Simulation summary

CsGeI<sub>2</sub>Br (Pmmm, No. 47) was studied in PBEsol+D3(BJ), where its volume equals 35.5 Å³ per atom.
Within PET-OMat-S (machine-learned potential), BaCu4As2 (R-3m) (+1.6% biaxial strain in the (0001) plane) is found to have a volume of 18.6 Å³ per atom. In the lab, unstrained BaCu4As2 (R-3m) shows a volume of 18.09 Å³/atom (diffraction).
Within PET-OMAD-S (machine-learned potential), CuPdAu<sub>7</sub> (P-31m, No. 162) is found to have a volume of 16.1 Å³ per atom.
Within DFT-PBEsol, LaAg2O4 (I41/a) (+0.75% biaxial strain in the (001) plane) is found to have a volume of 13.6 Å³ per atom.
Ba<sub>2</sub>Ni<sub>2</sub>Pd<sub>2</sub>Sb<sub>3</sub> (I-4m2, No. 119) was studied in DFT-HSE06, where its volume equals 24.3 Å³ per atom.
Within r²SCAN+rVV10, CoAuAgIn (I-4m2) (at 1.5 GPa) (remark: doubtful) is found to have a volume of 16.6 Å³ per atom.
Within vdW-DF2, HgMnTe<sub>2</sub> (P3m1, No. 156) (remark: not the ground state) is found to have a volume of 37.3 Å³ per atom.
Ta3Pb (I-42m) was studied in DFT-HSE06, where its volume equals 19.9 Å³ per atom.
ordered Sn<sub>0.5</sub>Ge<sub>1.5</sub>C<sub>5</sub> (R3m, No. 160) was studied in PET-MAD-S 1.6 (machine-learned potential), where its volume equals 9.7 Å³ per atom.
W<sub>5</sub>Al<sub>2</sub>C<sub>3</sub> (R-3m, No. 166) (at 10 GPa) was studied in DFT-r2SCAN, where its volume equals 12.3 Å³ per atom.
C<sub>12</sub>H<sub>9</sub>NOS<sub>2</sub> (P2<sub>1</sub>/c, No. 14) (at 1 GPa) was studied in rVV10 (remark: doubtful: the cell isn't fully relaxed), where its volume equals 10.1 Å³ per atom. Measurements on C12H9NOS2 (P21/c) at ambient pressure find a volume of 11.04 Å³/atom (100 K, diffraction).
Within MS0, Pd<sub>2</sub>HfGe<sub>2</sub> (I4/mmm, No. 139) is found to have a volume of 16.4 Å³ per atom.
CO<sub>2</sub> (Pbcn, No. 60) was studied in DFT (LDA), where its volume equals 12.6 Å³ per atom. Experimentally, CO2 (Pa-3) has a volume of 14.82 Å³/atom (150 K, diffraction).
trigonal Zn₂EuSb₂ (P3̄m1, #164) was studied in DFT-PBEsol, where its volume equals 25.2 Å³ per atom.
Within DFT-PBEsol, InBiS2 (R-3m) (+1.6% biaxial strain in the (0001) plane) is found to have a volume of 25.8 Å³ per atom.
Within r²SCAN-L, ZrTe (P-6m2, No. 187) (+1.2% strain applied along the [11-20] axis) is found to have a volume of 24.5 Å³ per atom. As measured, unstrained ZrTe (P-6m2) has a volume of 23.68 Å³/atom (diffraction).
Al<sub>3</sub>SbAs<sub>2</sub> (P-3m1, No. 164) (ordered P-3m1 structure with 33% unlike-atom pairs) was studied in SevenNet-0 (machine-learned potential), where its volume equals 20.3 Å³ per atom.
C<sub>14</sub>H<sub>12</sub>N<sub>2</sub>Se<sub>4</sub> (P-1, No. 2) (at 2 GPa) was studied in r²SCAN+D3(BJ), where its volume equals 10.6 Å³ per atom.
Sb<sub>4</sub>Te<sub>3</sub> (R-3m, No. 166) (-4.5% strain applied along the [11-20] axis) was studied in MACE-MPA-0 (machine-learned potential), where its volume equals 32.8 Å³ per atom.
Within SevenNet-0 (machine-learned potential), Sc2Ta2BC2 (P1) is found to have a volume of 14.2 Å³ per atom.
BaLuCuS<sub>2</sub>Te (Cmcm, No. 63) was studied in DFT-r2SCAN, where its volume equals 26.6 Å³ per atom.
Ti<sub>3</sub>VO<sub>8</sub> (Immm, No. 71) ((100)-plane biaxial strain: -0.75%) was studied in SevenNet-0 (machine-learned potential), where its volume equals 10.5 Å³ per atom.
Within DFT-PBEsol, CaRhS3 (Cmcm) is found to have a volume of 17.5 Å³ per atom.
Within PET-OMat-S (machine-learned potential), K4Ge4As2SbP (Cm) is found to have a volume of 29.0 Å³ per atom.
LiVPO<sub>5</sub> (C2/m, No. 12) was studied in DFT-r2SCAN, where its volume equals 13.1 Å³ per atom.
ordered Sc<sub>0.75</sub>Al<sub>0.25</sub>N (P2/m, No. 10) was studied in DFT-PBEsol, where its volume equals 10.6 Å³ per atom.
Within DFT-PBEsol, Zr<sub>3</sub>NbAl<sub>2</sub>C<sub>2</sub> (P3m1, No. 156) ((0001)-plane biaxial strain: +1%) is found to have a volume of 16.4 Å³ per atom.
SrNiPdSi (R3m, No. 160) was studied in PET-OMat-S (machine-learned potential), where its volume equals 20.1 Å³ per atom.
Within DFT-PBEsol, Y<sub>3</sub>PtLi<sub>2</sub> (P-3m1, No. 164) is found to have a volume of 22.0 Å³ per atom.
Within DFT-PBEsol, HfZrNbSb (I4/mmm, No. 139) is found to have a volume of 20.2 Å³ per atom.
PtNiAl<sub>2</sub> (P4/mmm, No. 123) (ordered P4/mmm structure with 67% unlike-atom pairs) was studied in PET-OMat-S (machine-learned potential), where its volume equals 13.5 Å³ per atom.
BaPbRuGe<sub>2</sub> (I4mm, No. 107) was studied in DFT (LDA), where its volume equals 22.7 Å³ per atom.